First-principles data

bct Si in #139 (-0.75% uniaxial strain parallel to [001]) was studied in CHGNet 0.3.0 (machine-learned potential), where its average volume per atom equals 22 Å^3/atom. Experimentally, unstrained Si (Fd-3m) has a volume of 20.02 Å³/atom (300 K, diffraction).
Within r2SCAN, B3N2P in #21 (under an applied pressure of 1.5 GPa) is found to have a calculated energy gap of 1.7 eV.
WCu2Ag in P4/mmm (on the lattice of WPd2Ag) was studied in LDA, where its calculated energy gap equals 0.0 eV.
Within OFR2, Cu4Rh in #87 is found to have a density of states within about 0.4 eV of the Fermi energy of 0.640 states/eV per atom.
Within r2SCAN, Cs2TeO4 in #139 (cell parameters taken from Rb2TeO4) (remark: without LO-TO splitting) is found to have a highest phonon wavenumber at q = 0 (without LO–TO splitting) of 790 cm^-1.
HfAgCsF6 in #149 (+4.5% shear, axes [1-100] and [11-20]) was studied in HSE06, where its ⟨dNN⟩ equals 2.176 angstrom, its minimum distance from Ag to its nearest neighbors equals 2.493 angstrom and its d_max from Ag to its first coordination shell equals 2.527 angstrom.
Within PBEsol, Pt2LaSi in #166 is found to have a bulk modulus B0 of 126 GPa.
Within PBEsol+DMFT, Cu2IrPt in #225 (cell parameters taken from PtAgCu2) is found to have a largest paramagnetic-state d-shell local moment at long times of 0.029 Bohr magnetons, an instantaneous d-shell moment (maximum over sites) of 0.417 Bohr magnetons and a quasiparticle mass renormalization of 1.007.
Within r2SCAN, Al5P2AsSb2 in #160 is found to have an average electron effective mass of 0.36 m_0.
C11b PdTi2 (+1.5% equibiaxial strain in (110)) was studied in PET-MAD-S 1.6 (machine-learned potential), where its average volume per atom equals 16 Å^3/atom. In the lab, unstrained PdTi2 (I4/mmm) shows a volume of 16.00 Å³/atom (diffraction).
Within PET-OMAD-S (machine-learned potential), TiGeO4 in I-4m2 is found to have a mean κ_lat (T = 300 K) of 17.34 W/(m K), a κ_lat ⊥ c at room temperature of 19.48 W/(m K), a c-axis component of the lattice thermal conductivity tensor at room temperature of 13.07 W/(m K) and an average lattice thermal conductivity of the isotopically pure crystal at room temperature of 17.60 W/(m K).
Within mBEEF, MoTi3Si2 in #123 is found to have a density of states within about 0.2 eV of the Fermi energy of 0.584 states/eV per atom.